First-principles data

r²SCAN+D3(BJ) run on SnPd7P2 (Fmmm), (110) surface plane, slab thickness = 4.0 Å finished: theoretical electronic band gap = 0.0 eV
BEEF-vdW run on Bi2Pd3S2 (I213), antimony replacing bismuth (Sb_Bi), on 1 of 8 sublattice sites (remark: doubtful: it includes the strain energy of another functional's geometry) finished: substitutional energy = 0.1 eV
HLE17 run on Ti3WCu2 (P4/mmm), Pd substituting for Cu, 25% Pd finished: DOS near EF (about ±0.4 eV) = 1.184 states/eV per atom
SevenNet-l3i5 (machine-learned potential) run on WC-type MoC, lead replacing molybdenum (Pb_Mo), on 1 of 18 sublattice sites finished: substitutional energy = 7.2 eV
r²SCAN+SOC run on Sn4Ir4Ca3 (I-43m), (001) surface plane, slab thickness = 8.0 Å finished: theoretical electronic band gap = 0.0 eV
r²SCAN+D3(BJ) run on Sn2CdMg3O6 (Pm), neutral native magnesium interstitial (Mg_i), 24-atom host supercell (remark: doubtful) finished: theoretical largest gap near EF = 0.679 eV
HISS run on SrSiO3 (Pm-3m) finished: theoretical largest gap near EF = 5.949 eV, theoretical energy gap between occupied and unoccupied states = 5.949 eV
PBEsol run on cubic InN, rhodium replacing indium (Rh_In), on 1 of 16 sublattice sites (remark: doubtful) finished: M_tot per cell = 0.593 μ_B, maximum local spin moment = 0.213 μ_B
r²SCAN+rVV10 run on PdGeBi (C2/m) (remark: doubtful: it includes the strain energy of another functional's geometry) finished: E_form = -0.2 eV per atom
PET-OMat-S (machine-learned potential) run on Ge7C (R3m), neutral carbon-site vacancy (V_C), Ge-rich chemical potentials, 32 atoms per supercell, biaxial ε∥ = -1.6% in (111) finished: formation energy E_f = 2.1 eV
LDA (VWN) run on Ni7Sn (Fm-3m) finished: DOS near EF (about ±0.4 eV) = 1.458 states/eV per atom, spin polarization around the Fermi energy = -27.25 %, maximum local spin moment = 0.463 μ_B
PET-MAD-S 1.6+D3(BJ) (machine-learned potential) run on YK3Cl6 (R-3) finished: bulk modulus B = 17 GPa
r2SCAN run on PdPt7Zn3 (Cm) finished: DOS near EF (about ±0.4 eV) = 0.752 states/eV per atom, ΔH_mix relative to Pd8Zn3 (C2/m) and Pt8Zn3 (C2/m) = -6.487 meV per atom
mBEEF run on Mo3WC2 (P2), neutral oxygen in an interstitial position (O_i), 24-atom host supercell finished: DOS near EF (about ±0.4 eV) = 0.550 states/eV per atom
r2SCAN run on Zn4Cr, thin film exposing the (110) face, approximately 13 Å thick, {210} in cubic notation, with cadmium replacing the outermost zinc finished: DOS near EF (about ±0.2 eV) = 0.340 states/eV per atom, spin polarization around the Fermi energy = 2.06 %
PBEsol run on Zr3B4 (Immm), neutral zirconium-site vacancy (V_Zr) (12-fold site), in the boron-rich limit, using a cell of 35 atoms finished: formation energy E_f = 4.6 eV
r²SCAN+rVV10+SOC run on TaPt2Al5 (Fmmm) finished: DOS near EF (about ±0.4 eV) = 0.293 states/eV per atom
r2SCAN run on RhMo2Ta3 (P4/mmm) finished: DOS near EF (about ±0.4 eV) = 0.605 states/eV per atom
HSE06 run on Pd3Pt (P-6m2), (11-20) surface plane, slab thickness = 6.8 Å (remark: doubtful: it includes the strain energy of another functional's geometry) finished: specific surface energy = 1.6 J m-2
PBEsol run on Ga2Au3Ba (P6/mmm), indium replacing gold (In_Au), on 1 of 18 sublattice sites finished: DOS near EF (about ±0.4 eV) = 0.425 states/eV per atom
vdW-DF3-opt2 run on InSrClBr2 (P21/m), (010) surface plane, slab thickness = 14.1 Å (remark: doubtful: it includes the strain energy of another functional's geometry) finished: specific surface energy = 0.3 J m-2
r2SCAN run on InLaO3 (P63/mmc) finished: average volume per atom = 16 Å³/atom; vs measured: InLaO3 (Pnma): volume = 13.97 Å³/atom (295 K, diffraction)
vdW-DF2 run on cubic perovskite FeSrO3 (Pm-3m), nickel replacing iron (Ni_Fe), on 1 of 8 sublattice sites finished: DOS near EF (about ±0.4 eV) = 0.280 states/eV per atom, spin polarization around the Fermi energy = -35.73 %, M_tot per cell = 25.4 μ_B, maximum local spin moment = 2.740 μ_B
r2SCAN run on FeIr4Al3 (P4/mmm), neutral Ir vacancy, 32-atom cell finished: DOS near EF (about ±0.4 eV) = 0.244 states/eV per atom, spin polarization around the Fermi energy = -0.53 %, M_tot per cell = 17.23 μ_B, maximum local spin moment = 3.468 μ_B